DFT results

At the HSE06 hybrid DFT level, Sc2S3 in Fddd (-1.6% uniaxial strain along [001]) shows a mean atomic volume of 21.1 Å³/atom.

At the GW (G0W0 from r²SCAN) level, IF5 in No. 36 (P = 4 GPa) shows a calculated band gap Eg of 7.97 eV.

In the lab, unstrained Cu (Fm-3m) shows a volume of 11.60 Å³/atom (diffraction). According to r2SCAN meta-GGA, hcp Cu (under biaxial strain of +4.5% in the (0001) plane) has a mean atomic volume of 12.2 Å³/atom.

At the r2SCAN meta-GGA level, Al4NAs3 in No. 38 (P = 8 GPa) shows a mean atomic volume of 17.7 Å³/atom.

According to r2SCAN meta-GGA, LuScTa2O8 in No. 3 has a shortest bond length from Sc to its first coordination sphere of 2.111 Å and a maximum distance from Sc to its first-shell neighbors of 2.202 Å.

At the r²SCAN+rVV10 level, C12F8N4S2 in No. 12 (remark: doubtful) shows an electron effective mass m* of 1.82 m₀.

At the DFT-LDA level, C4H5IN2O in No. 2 (under biaxial strain of -4.5% in the (010) plane, other dimensions fixed) shows a calculated lowest direct band-gap energy E_dir of 3.453 eV.

At the DFT (PBEsol) level, Ni2AgCu2Al5 in No. 12 (under biaxial strain of -1.2% in the (010) plane) shows a mean atomic volume of 13.6 Å³/atom.

In experiments on Ni3Sn (P63/mmc) at ambient pressure, the band gap is 0 eV (a metal, no gap). According to sX-LDA, high-temperature cubic Ni3Sn (P = 16 GPa) has a calculated band gap Eg of 0.00 eV.

According to PBEsol+D3(BJ), C4HClN2S2 in No. 14 (P = 1.5 GPa) has a calculated band gap Eg of 1.46 eV.

At the HSE06+D3 level, ScBr2I in C2/m shows a unit-cell edge length a of 6.767 Å, a b lattice parameter of 12.26 Å, a c-axis length of 6.965 Å, a crystal density of 3.958 g/cc, a mean nearest-neighbour (NN) spacing of 2.708 Å and an interaxial angle β in the conventional cell of 105.6 degrees.

In the lab, WP (Pnma) shows a volume of 14.39 Å³/atom (diffraction). At the MACE-MPA-0 (machine-learned potential) level, WP in No. 194 shows a mean atomic volume of 17.7 Å³/atom.

According to r2SCAN meta-GGA, LaAsO4 in No. 141 (under biaxial strain of -3% in the (001) plane, other dimensions fixed) has a calculated band gap Eg of 4.98 eV.

At the DFT (PBEsol) level, Fr2NiF5 in No. 123 (lattice fixed to that of Fr2PdF5) shows a total magnetic moment per atom of 0.01 μB per atom.

At the PET-OMAD-S+D3(BJ) (machine-learned potential) level, ordered KFeAl0.5Ga0.5H6 in No. 5 (under biaxial strain of +3% in the (001) plane) shows a ΔE vs. the undeformed cell of 3.388 meV/atom and a half-trace of the in-plane stress tensor (compression negative) of 1.996 GPa.

According to DFT (PBEsol), SnSb4Te7 in No. 164 (remark: doubtful: the gap is so narrow that the bands may be crossed or inverted) has a calculated band gap Eg of 0.13 eV.

At the r2SCAN meta-GGA level, LiAg2TaSe4 in No. 82 (remark: doubtful) shows an electron effective mass m* of 0.80 m₀.

According to PET-OMat-S (machine-learned potential), Mg4PtPd2Ag in R-3m has a bulk elastic modulus of 88 GPa.

At the HSE06 hybrid DFT level, Ba2IrRhBi2F2 in No. 115 shows an electronic density of states near the Fermi level (within about 0.2 eV) of 0.332 states/eV per atom.

At the PET-MAD-S 1.6 (machine-learned potential) level, Mg4Sn3GeP8 in P1 (remark: without LO-TO splitting) shows a highest-frequency Γ mode without LO–TO splitting of 363 1/cm.

Measurements on GeO2 (rutile, P42/mnm) find a band gap of 4.68 eV (10 K, optical absorption). At the HSE06 hybrid DFT level, GeO2 in No. 40 shows a calculated band gap Eg of 5.68 eV.

According to TM, In3AlNAs3 in No. 156 (under biaxial strain of +1.2% in the (0001) plane) has a ΔE vs. the undeformed cell of 2.435 meV/atom and a half-trace of the in-plane stress tensor (compression negative) of 1.460 GPa.

At the r2SCAN meta-GGA level, Au4CoGa in No. 65 shows a longitudinal wave velocity of the polycrystalline aggregate of 3.322 km s⁻¹, a transverse elastic wave velocity in the polycrystal of 1.208 km s⁻¹ and an elastic-constant Debye temperature TD of 161.4 K.

At the HSEsol level, Na2CaGe in No. 225 shows a calculated band gap Eg of 0.33 eV.

According to MACE-MPA-0 (machine-learned potential), CoNi3PtGe in No. 156 has a mean atomic volume of 12.3 Å³/atom.

According to HSE12, C10H8As3O6Nb in No. 5 has a calculated lowest direct band-gap energy E_dir of 2.816 eV.

At the DFT-LDA level, SnGe2 in No. 180 shows a formation enthalpy of 0.23 eV/atom.

At the MS0 level, Ni2Ge in P4/nmm (-2% biaxial strain in the (001) plane) (remark: doubtful: the average over energy may be far from the value at the Fermi level itself, and can even change the other way) shows an electronic density of states near the Fermi level (within about 0.2 eV) of 0.307 states/eV per atom.

In experiments on unstrained PtMn (P4/mmm), the ordered moment is 4.3 μB (powder, for Mn, 295 K, neutron diffraction). According to HSE06 hybrid DFT, CuAu-I-type PtMn (uniaxially strained by +1.5% along [100]) (remark: doubtful: the run may have ended in a false, metastable or unconverged electronic or spin state) has an electronic density of states near the Fermi level (within about 0.4 eV) of 0.233 states/eV per atom and a maximum local spin moment of 4.417 μB.

When C6H10N2O4 (Ibam) is measured, a = 8.251, b = 12.409, c = 7.026 Å (293 K, diffraction, on the paper's own axes). At the r²SCAN+D3(BJ) level, C6H10N2O4 in Ibam shows a unit-cell edge length a of 8.260 Å, a b lattice parameter of 12.23 Å, a crystal density of 1.692 g/cc, a mean nearest-neighbour (NN) spacing of 1.126 Å, a shortest bond length from H to its first coordination sphere of 1.033 Å and a maximum distance from H to its first-shell neighbors of 1.083 Å.

At the r2SCAN meta-GGA level, RhCu3Al3 in No. 160 shows an electronic density of states near the Fermi level (within about 0.2 eV) of 0.380 states/eV per atom.

At the r2SCAN meta-GGA level, TiNi5Cu2 in No. 139 (remark: doubtful: the average over energy may be far from the value at the Fermi level itself, and can even change the other way) shows an electronic density of states near the Fermi level (within about 0.2 eV) of 0.686 states/eV per atom.